Simulation summary

Task: estimate the r²SCAN result for rhombohedral titanium vanadium oxide TiVO$_2$ [R$\bar{3}$m].
Answer: maximum local magnetic moment 0.65 Bohr magnetons, saturation magnetic polarisation J$_s$ 0.02 T, unsigned degree of spin polarisation at E$_F$ 7 % and E(lowest non-FM order) − E(FM) -10 meV per magnetic atom

Q: What does GGA-PBEsol give for trigonal Sc$_4$CON$_2$ [P$\bar{3}$m1] (remark: the magnetic order is undecided)?
A: The maximum local magnetic moment is 0.08 Bohr magnetons, the saturation magnetic polarisation J$_s$ is 0.01 T, the unsigned degree of spin polarisation at E$_F$ is 1 % and the E(lowest non-FM order) − E(FM) is 1 meV per magnetic atom.

Task: estimate the r2SCAN+U result for trigonal BaCo(SO$_4$)$_2$ [P$\bar{3}$].
Answer: maximum local magnetic moment 2.66 Bohr magnetons, saturation magnetic polarisation J$_s$ 0.00 T and E(lowest non-FM order) − E(FM) -1 meV per magnetic atom

Task: estimate the r²SCAN result for cubic titanium indium antimonide Ti$_6$InSb [Pm$\bar{3}$].
Answer: maximum local magnetic moment 0.82 Bohr magnetons, saturation magnetic polarisation J$_s$ 0.56 T, unsigned degree of spin polarisation at E$_F$ 4 % and E(lowest non-FM order) − E(FM) 10 meV per magnetic atom

Q: What does r2SCAN+U give for monoclinic chromium titanium oxide CrTiO$_3$ [C2]?
A: The maximum local magnetic moment is 2.42 Bohr magnetons, the saturation magnetic polarisation J$_s$ is 0.00 T and the E(lowest non-FM order) − E(FM) is -33 meV per magnetic atom.

Task: estimate the r²SCAN result for L12 Ni$_3$Pd.
Answer: maximum local magnetic moment 0.88 Bohr magnetons, saturation magnetic polarisation J$_s$ 0.67 T, unsigned degree of spin polarisation at E$_F$ 78 % and E(lowest non-FM order) − E(FM) 89 meV per magnetic atom
Experimentally, Ni0.75Pd0.25 (alloy, Fm-3m) has a saturation moment per atom of 0.59 μB.

Q: What does r²SCAN give for tetragonal manganese aluminum silicide MnAlSi [P4/nmm]?
A: The maximum local magnetic moment is 2.20 Bohr magnetons, the saturation magnetic polarisation J$_s$ is 0.60 T, the unsigned degree of spin polarisation at E$_F$ is 25 % and the E(lowest non-FM order) − E(FM) is 21 meV per magnetic atom.

Q: What does r²SCAN give for BaFe2As2 [I4/mmm]?
A: The maximum local magnetic moment is 2.91 Bohr magnetons, the saturation magnetic polarisation J$_s$ is 0.00 T, the unsigned degree of spin polarisation at E$_F$ is 0.00 % and the E(lowest non-FM order) − E(FM) is -279 meV per magnetic atom.
As measured, it has an ordered moment of 0.87 μB (for Fe).

Task: estimate the r2SCAN+U result for rhombohedral iron platinum oxide FePtO$_2$ [R$\bar{3}$m].
Answer: maximum local magnetic moment 3.92 Bohr magnetons, saturation magnetic polarisation J$_s$ 0.00 T, unsigned degree of spin polarisation at E$_F$ 0.00 % and E(lowest non-FM order) − E(FM) -32 meV per magnetic atom

Task: estimate the r2SCAN+rVV10 result for Hg2Ta3Se6 [R3m] (remark: the magnetic order is undecided).
Answer: maximum local magnetic moment 0.39 Bohr magnetons, saturation magnetic polarisation J$_s$ 0.10 T, unsigned degree of spin polarisation at E$_F$ 32 % and E(lowest non-FM order) − E(FM) 2 meV per magnetic atom

Q: What does r2SCAN+rVV10 give for cubic HfF$_3$ (hafnium(III) fluoride) [Pm$\bar{3}$m]?
A: The maximum local magnetic moment is 0.35 Bohr magnetons, the saturation magnetic polarisation J$_s$ is 0.15 T, the unsigned degree of spin polarisation at E$_F$ is 88 % and the E(lowest non-FM order) − E(FM) is 28 meV per magnetic atom.

Task: estimate the r²SCAN result for tetragonal cobalt aluminum silicide Co$_2$AlSi$_2$ [P$\bar{4}$c2].
Answer: maximum local magnetic moment 0.55 Bohr magnetons, saturation magnetic polarisation J$_s$ 0.18 T, unsigned degree of spin polarisation at E$_F$ 29 % and E(lowest non-FM order) − E(FM) 13 meV per magnetic atom

Q: What does r²SCAN give for cubic intermetallic V$_6$NiBe [Pm$\bar{3}$] (remark: the magnetic order is undecided)?
A: The maximum local magnetic moment is 0.18 Bohr magnetons, the saturation magnetic polarisation J$_s$ is 0.18 T, the unsigned degree of spin polarisation at E$_F$ is 41 % and the E(lowest non-FM order) − E(FM) is 2 meV per magnetic atom.

Q: What does r²SCAN give for VTcSi [P-62m]?
A: The maximum local magnetic moment is 0.90 Bohr magnetons, the saturation magnetic polarisation J$_s$ is 0.00 T, the unsigned degree of spin polarisation at E$_F$ is 0.00 % and the E(lowest non-FM order) − E(FM) is -6 meV per magnetic atom.

Q: What does r²SCAN give for tetragonal intermetallic FeNi$_8$ [I4/mmm]?
A: The maximum local magnetic moment is 3.11 Bohr magnetons, the saturation magnetic polarisation J$_s$ is 1.05 T, the unsigned degree of spin polarisation at E$_F$ is 58 % and the E(lowest non-FM order) − E(FM) is 57 meV per magnetic atom.

Q: What does r2SCAN+U give for FeB2O4 [I-42d] (remark: the magnetic order is undecided)?
A: The maximum local magnetic moment is 3.49 Bohr magnetons, the saturation magnetic polarisation J$_s$ is 0.24 T and the E(lowest non-FM order) − E(FM) is -2 meV per magnetic atom.